First-principles data

According to WC, ceria (CeO2) (Fm-3m) (-1.5% biaxial strain in the (001) plane) has an elastic strain energy of 7.809 meV atom⁻¹ and a mean biaxial stress (tension positive) of -6.223 GPa.

In experiments on Zn2CaP2 (P-3m1), the volume is 19.31 Å³/atom (diffraction). According to PET-MAD-S 1.6+D3(BJ) (machine-learned potential), trigonal Zn2CaP2 (P-3m1, #164) has a V/N of 18.6 Å^3/atom.

At the PBEsol level, tetragonal NaZnSb (sodium zinc antimonide) (P4/nmm, #129) shows a density of states N(E) averaged over approximately EF ± 0.2 eV of 0.106 states/eV per atom, a Drude plasma energy ħω_p averaged over directions of 1.761 eV, a basal-plane Drude plasma energy ħω_p of 2.125 eV, a Drude plasma frequency for light polarized along c of 0.524 eV, a ρ0λ averaged over transport directions of 85.20 10⁻¹⁶ Ω m² and a product of resistivity and electron mean free path in the ab plane of 61.16 10⁻¹⁶ Ω m².

In experiments on InSb (F-43m), the bulk modulus is 46 GPa (zincblende). At the PBE level, InSb (indium(III) antimonide) shows a bulk modulus K of 37 GPa.

According to PBEsol, antifluorite lithium selenide (Fm-3m, #225) (biaxial ε∥ = -1%, (111) plane) has an elastic strain energy of 1.102 meV atom⁻¹ and a mean biaxial stress (tension positive) of -0.861 GPa.

According to r²SCAN, tetragonal Ga4P3As (P-4m2, #115) (remark: doubtful: it includes the strain energy of another functional's geometry) has a ΔEf of -0.49 eV atom⁻¹.

At the PBEsol level, trigonal Sn2SrSb2 (P-3m1, #164) shows a density of states N(E) averaged over approximately EF ± 0.2 eV of 0.557 states/eV per atom, a c11 of 54.38 GPa, a c12 of 58.25 GPa, a c13 of 14.04 GPa, a c33 of 61.05 GPa and a c44 of 11.76 GPa.

Experiment gives unstrained AlAs (F-43m) a volume of 22.67 Å³/atom (diffraction). According to PBE, AlAs (aluminum arsenide) (biaxial ε∥ = -2%, (111) plane) has a V/N of 22.9 Å^3/atom.

At the PBE level, tetragonal Pt2Mo5Ta (P-4m2, #115) shows a density of states N(E) averaged over approximately EF ± 0.2 eV of 1.074 states/eV per atom.

At the SevenNet-l3i5 (machine-learned potential) level, tetragonal Al6WTi (P4/mmm, #123) shows a V/N of 15.3 Å^3/atom.

According to PBEsol, monoclinic Al2CuPt (P2/m, #10) (remark: without LO-TO splitting) has a highest Γ-point phonon frequency of 363 1/cm.

At the GW (G0W0@PBEsol) level, ScInN2 (P-4m2) (+2.4% uniaxial strain along [001]) shows a calculated direct band gap of 2.715 eV.

At the PBEsol level, rhombohedral Sr2PBr (R-3m, #166) shows a low-frequency dielectric constant of 12.5.

According to LAK, TiWHfC (P-6m2) has a calculated band gap Eg of 0.00 eV.

At the LDA level, tetragonal Zn2MgO3 (I4/mmm, #139) (-0.75% strain applied along the [001] axis) shows a V/N of 9.3 Å^3/atom.

When unstrained ZnS (F-43m) is measured, the Young's modulus is 74.5 GPa (Cleartran grade) and the longitudinal speed of sound is 5.398 km/s (295 K, Voigt-Reuss-Hill average of measured elastic constants). When unstrained ZnS (cubic, F-43m) is measured, the shear modulus is 33 GPa (293 K, polycrystal average from single-crystal data). When unstrained ZnS (sphalerite, F-43m) is measured, the Poisson's ratio is 0.29 (CVD material). At the PBEsol level, zinc-blende ZnS (F-43m) (+1.5% uniaxial strain along [111]) shows a Voigt–Reuss–Hill shear modulus of 34.58 GPa, a Young's modulus (Voigt–Reuss–Hill average) of 90.15 GPa, an elastic strain energy of 1.202 meV atom⁻¹, a Poisson's ratio from the Hill-averaged bulk and shear moduli of 0.304 and a longitudinal acoustic velocity (polycrystalline average) of 5.413 km/s.

At the SCAN level, LiF (lithium fluoride) (ε_biax = +1% in the (111) plane, all other strains zero) shows an elastic strain energy of 0.397 meV atom⁻¹ and a mean biaxial stress (tension positive) of 1.988 GPa.

At the EAM (force field) level, fluorite-type copper dialuminide (Fm-3m, #225) shows a c11 of 121.6 GPa, a c12 of 83.70 GPa and a c44 of -6.82 GPa.

In experiments on unstrained Sn (Fd-3m), the volume is 34.19 Å³/atom (diffraction). At the PBEsol level, diamond cubic tin (+2% strain applied along the [111] axis) shows a V/N of 35.3 Å^3/atom.

According to r²SCAN, orthorhombic CsO (cesium peroxide) (Immm, #71) (biaxial ε∥ = -1.2%, (001) plane) has a maximum distance from O to its first-shell neighbors of 1.509 angstrom and a (001) out-of-plane strain of 0.640 %.

Measurements on GaSb (cubic, F-43m) at ambient pressure find a band gap of 0.72 eV (300 K). At the WC level, GaSb (gallium antimonide) (at a pressure of 3 GPa) shows a calculated band gap Eg of 0.33 eV.

At the SevenNet-0 (machine-learned potential) level, TaCuNiAl (P4mm) (remark: doubtful: it relaxed to a cell whose proportions differ from the given one's by over 8%) shows a ΔEf of -0.30 eV atom⁻¹.

At the PBE+D4 level, KAgCl2 (P4/mmm) shows a V/N of 25.8 Å^3/atom.

According to r2SCAN+rVV10, Heusler HfNi2Al (Fm-3m) has a V/N of 13.6 Å^3/atom.

At the PET-OMat-S (machine-learned potential) level, hexagonal titanium diboride (biaxial ε∥ = +1%, (0001) plane) shows a lowest Γ-point phonon frequency excluding acoustic modes (imaginary reported as negative) of 494.1 1/cm.

In the lab, BaO (Fm-3m) shows a band gap of 3.8 eV. According to PBE, rock-salt BaO (Fm-3m) has a calculated band gap Eg of 1.88 eV.

At the RPBE level, InAl2As2Sb (I-4m2) shows a calculated band gap Eg of 0.52 eV.

At the PBE level, AgAl3 (P63/mmc) (on the lattice of IrAl3) shows a density of states N(E) averaged over approximately EF ± 0.2 eV of 0.406 states/eV per atom.

When HfSiO4 (I41/amd) is measured, the highest zone-centre phonon is 1022 cm⁻¹ (powder, Raman spectroscopy). According to PBEsol, zircon-type hafnium orthosilicate (remark: without LO-TO splitting) has a highest Γ-point phonon frequency of 1013 1/cm.

When unstrained CuPd (Pm-3m) is measured, the resistivity is 5.48 μΩ cm (polycrystal, 295 K, resistometry). At the PBEsol level, B2 CuPd (Pm-3m, #221) (+1% strain applied along the [110] axis) shows a resistivity ρ at 300 K of 4.5 micro-ohm cm.

At the PBE0@PBE level, hexagonal NbNaS2 (P6_3/mmc, #194) (lattice parameters set to NaNbSe2 values) shows a calculated band gap Eg of 1.29 eV.

In experiments on Mo (Im-3m), the product of resistivity and mean free path is 7.7 10⁻¹⁶ Ω m² (film, 295 K, by Fuchs' model, Fuchs-Sondheimer fit of resistivity against thickness). In experiments on Mo (Im-3m) at ambient pressure, the plasma energy is 7.46 eV (Drude fit by eye to infrared optical constants). At the PBEsol level, Mo (Im-3m) (at 5 GPa) shows a density of states N(E) averaged over approximately EF ± 0.2 eV of 0.616 states/eV per atom, an average Fermi velocity of 8.117 10⁵ m/s, a Drude plasma energy ħω_p averaged over directions of 9.032 eV and a ρ0λ averaged over transport directions of 5.713 10⁻¹⁶ Ω m².